Calculated properties

Task: estimate the LDA result for Zr3Sc (#221) ([110]–[001] shear strain: +1.12%).
Answer: DOS at E_F 1.428 states/eV per atom, elastic strain energy 0.427 meV/atom and tangential stress 0.548 GPa

Task: estimate the r2SCAN result for WSeTe (P3m1) (at 2 GPa).
Answer: DOS at E_F 0.261 states/eV per atom and ⟨v_F⟩ 3.948 10⁵ m/s

In the lab, Ni (Fm-3m) shows an ordered moment of 0.6 μB (for Ni, reduced to saturation at 0 K).
Task: estimate the LDA result for Ni (#194) (P63/mmc before relaxation).
Answer: DOS at E_F 1.883 states/eV per atom, ⟨v_F⟩ 2.032 10⁵ m/s, spin polarisation near the Fermi level -80.48 % and highest spin moment of any atom 0.625 Bohr magnetons

Q: What does PBE give for MgTiAgTl (#216)?
A: The DOS at E_F is 0.703 states/eV per atom, the ⟨v_F⟩ is 2.604 10⁵ m/s, the G_H is 31.00 GPa, the VRH-averaged elastic modulus E is 81.87 GPa, the elastic stiffness c11 is 98.62 GPa and the elastic stiffness c12 is 64.56 GPa.

Q: What does rev-vdW-DF2 give for WPb2 (P6222) (remark: doubtful)?
A: The DOS at E_F is 0.592 states/eV per atom.

Task: estimate the PBE result for V3Cu3Sn2 (#187) (at the lattice parameters of Mn3Cu3Sn2).
Answer: DOS at E_F 0.797 states/eV per atom

Q: What does vdW-DF-cx give for Ni2Ag3Cu2Ga (#47) (-3% biaxial strain in (001), no Poisson relaxation)?
A: The DOS at E_F is 0.278 states/eV per atom.

Q: What does LDA give for TiGe (#194)?
A: The DOS at E_F is 0.240 states/eV per atom and the ⟨v_F⟩ is 3.385 10⁵ m/s.

Q: What does r2SCAN give for Ta2NbSi6 (#21)?
A: The DOS at E_F is 0.332 states/eV per atom.

Task: estimate the PW91+SOC result for TiN (#225) (at the lattice parameters of ZrN).
Answer: DOS at E_F 0.617 states/eV per atom and ⟨v_F⟩ 5.257 10⁵ m/s

Task: estimate the PBE+SOC result for InAlAsSb (#160).
Answer: DOS at E_F 0.014 states/eV per atom

Task: estimate the PBEsol result for Hg3Sn (C2/m) (remark: doubtful).
Answer: DOS at E_F 0.295 states/eV per atom